Computed values

[LDA] Ti3Co3GeSi2 (space group P-6, no. 174), +2.4% strain along the [1-100] axis, no transverse cell relaxation: density of states within about 0.2 eV of the Fermi energy = 0.833 states/eV per atom, strain energy Es = 7.261 meV/atom, uniaxial stress (+ tensile, − compressive) = 7.481 GPa
[LAK] PtPdGe2 (space group Pmn21, no. 31), +2% uniaxial strain parallel to [100]: density of states within about 0.2 eV of the Fermi energy = 0.260 states/eV per atom
[revTPSS] WSe3 (space group P4/nmm, no. 129) (remark: doubtful): density of states within about 0.2 eV of the Fermi energy = 0.192 states/eV per atom
[PBE] TaRuGe (space group P4/nmm, no. 129): density of states within about 0.2 eV of the Fermi energy = 0.478 states/eV per atom
[PBEsol] HfTaMo2 (space group P4/mmm): density of states within about 0.2 eV of the Fermi energy = 1.143 states/eV per atom, mean carrier speed at the Fermi energy = 4.885 10⁵ m/s, Drude ħω_p (rms average over x, y and z) = 7.723 eV, ħω_p,ab = 7.768 eV, unscreened plasma frequency along c = 7.634 eV, directionally averaged resistivity–mean free path product = 5.188 10⁻¹⁶ Ω m²
[PBEsol] Fe2PtNi (space group Cmmm, no. 65), -1.5% biaxial strain parallel to (010): density of states within about 0.2 eV of the Fermi energy = 0.647 states/eV per atom, mean carrier speed at the Fermi energy = 4.113 10⁵ m/s, electron spin polarization in an energy window around EF = -34.01 %, largest atomic spin magnetic moment = 2.646 μ_B, mean in-plane stress (negative in compression) = -5.797 GPa
[revTPSS] Ga2PSb (space group P3m1, no. 156): density of states within about 0.2 eV of the Fermi energy = 0.041 states/eV per atom
[GFN1-xTB (tight binding)] GeSi3C3Sn (space group P3m1, no. 156), at p = 12 GPa: density of states within about 0.2 eV of the Fermi energy = 0.133 states/eV per atom
[r2SCAN] LaSc (space group P4/mmm, no. 123) (remark: doubtful: it relaxed to a cell whose proportions differ from the given one's by over 8%): density of states within about 0.2 eV of the Fermi energy = 1.115 states/eV per atom, mean carrier speed at the Fermi energy = 4.054 10⁵ m/s
[PBE+D3(BJ)] HfPtSe3Te (space group P3m1, no. 156), +1% biaxial strain parallel to (0001): density of states within about 0.2 eV of the Fermi energy = 0.200 states/eV per atom, strain energy Es = 2.002 meV/atom, mean in-plane stress (negative in compression) = 1.369 GPa
[r2SCAN] Se (space group C2/m, no. 12), at p = 1 GPa (remark: doubtful): density of states within about 0.2 eV of the Fermi energy = 0.126 states/eV per atom
[LDA] hexagonal WN (space group P-6m2, no. 187), +0.75% uniaxial strain parallel to [11-20]: density of states within about 0.2 eV of the Fermi energy = 0.514 states/eV per atom, mean carrier speed at the Fermi energy = 7.004 10⁵ m/s
[r2SCAN] Fe2Pt2PdNi3 (space group Pmm2, no. 25), -4.5% uniaxial strain parallel to [001]: density of states within about 0.2 eV of the Fermi energy = 0.612 states/eV per atom, electron spin polarization in an energy window around EF = -53.52 %, largest atomic spin magnetic moment = 3.365 μ_B
[PBE+D3(BJ)] ReSSe (space group P63mc, no. 186): density of states within about 0.2 eV of the Fermi energy = 0.720 states/eV per atom, Hill shear modulus = 34.35 GPa, Young's modulus E in the Hill approximation = 85.62 GPa, single-crystal elastic constant C11 = 145.2 GPa, single-crystal elastic constant C12 = 9.99 GPa, single-crystal elastic constant C13 = 37.02 GPa
[PBEsol] TiVGe2 (space group Cmmm, no. 65): density of states within about 0.2 eV of the Fermi energy = 0.692 states/eV per atom, mean carrier speed at the Fermi energy = 3.130 10⁵ m/s
[PBEsol] GeIn2S2Te2 (space group Imm2): density of states within about 0.2 eV of the Fermi energy = 0.290 states/eV per atom
[PBEsol] PbCdSTe (space group P4/mmm), at 1 GPa: density of states within about 0.2 eV of the Fermi energy = 0.145 states/eV per atom
[RPBE] Al3In (space group I4/mmm): density of states within about 0.2 eV of the Fermi energy = 0.466 states/eV per atom, mean carrier speed at the Fermi energy = 13.90 10⁵ m/s
[WC] L12 Pt3Ge: density of states within about 0.2 eV of the Fermi energy = 0.393 states/eV per atom, mean carrier speed at the Fermi energy = 3.191 10⁵ m/s
[LDA] Pt4GeV (space group P-6m2, no. 187), -2.4% biaxial strain parallel to (0001): density of states within about 0.2 eV of the Fermi energy = 1.042 states/eV per atom, electron spin polarization in an energy window around EF = 29.25 %, largest atomic spin magnetic moment = 0.748 μ_B
[PBE] Ag (space group Fm-3m), +3.6% uniaxial strain along [110] (remark: doubtful: the differences between the cells may be largely numerical noise or rounding): density of states within about 0.2 eV of the Fermi energy = 0.280 states/eV per atom, mean carrier speed at the Fermi energy = 13.86 10⁵ m/s
[r2SCAN] SbNbTe4 (space group Cmmm, no. 65): density of states within about 0.2 eV of the Fermi energy = 0.382 states/eV per atom
[PW91] PdCd3 (space group Pm-3m, no. 221), -3% uniaxial strain parallel to [001]: density of states within about 0.2 eV of the Fermi energy = 0.312 states/eV per atom, mean carrier speed at the Fermi energy = 11.50 10⁵ m/s, strain energy Es = 2.081 meV/atom, uniaxial stress (+ tensile, − compressive) = -1.030 GPa
[PBE+U] La2RuMnO6 (space group Fm-3m, no. 225): density of states within about 0.2 eV of the Fermi energy = 0.422 states/eV per atom, electron spin polarization in an energy window around EF = -21.85 %, largest atomic spin magnetic moment = 3.506 μ_B
[PBEsol] Mn2STe (space group R-3m, no. 166), -2.4% uniaxial strain parallel to [0001] (remark: doubtful): density of states within about 0.2 eV of the Fermi energy = 0.239 states/eV per atom
[LDA] D022 VAl3 (space group I4/mmm): density of states within about 0.2 eV of the Fermi energy = 0.250 states/eV per atom, mean carrier speed at the Fermi energy = 2.017 10⁵ m/s
[RPBE] ZrWHf2N4 (space group P-3m1): density of states within about 0.2 eV of the Fermi energy = 0.444 states/eV per atom
[PBEsol] AlZrN2 (space group P-3m1, no. 164): density of states within about 0.2 eV of the Fermi energy = 0.239 states/eV per atom, mean carrier speed at the Fermi energy = 7.092 10⁵ m/s
[PBE] TaMoN (space group P4/nmm, no. 129), +0.8% uniaxial strain parallel to [100]: density of states within about 0.2 eV of the Fermi energy = 0.263 states/eV per atom, strain energy Es = 1.053 meV/atom, uniaxial stress (+ tensile, − compressive) = 3.431 GPa
[PBE] B1 LaS, at p = 6 GPa: density of states within about 0.2 eV of the Fermi energy = 0.443 states/eV per atom, mean carrier speed at the Fermi energy = 8.874 10⁵ m/s
[LDA (VWN)] FeS (space group Fm-3m, no. 225) (remark: not the ground state): density of states within about 0.2 eV of the Fermi energy = 1.523 states/eV per atom, mean carrier speed at the Fermi energy = 2.962 10⁵ m/s, electron spin polarization in an energy window around EF = -63.56 %, largest atomic spin magnetic moment = 2.330 μ_B [experiment: FeS (P-62c): ordered moment = 3.21 μB (for Fe)]
[PBEsol] GeGa2Te4 (space group I-4m2), at 4 GPa (remark: doubtful): density of states within about 0.2 eV of the Fermi energy = 0.468 states/eV per atom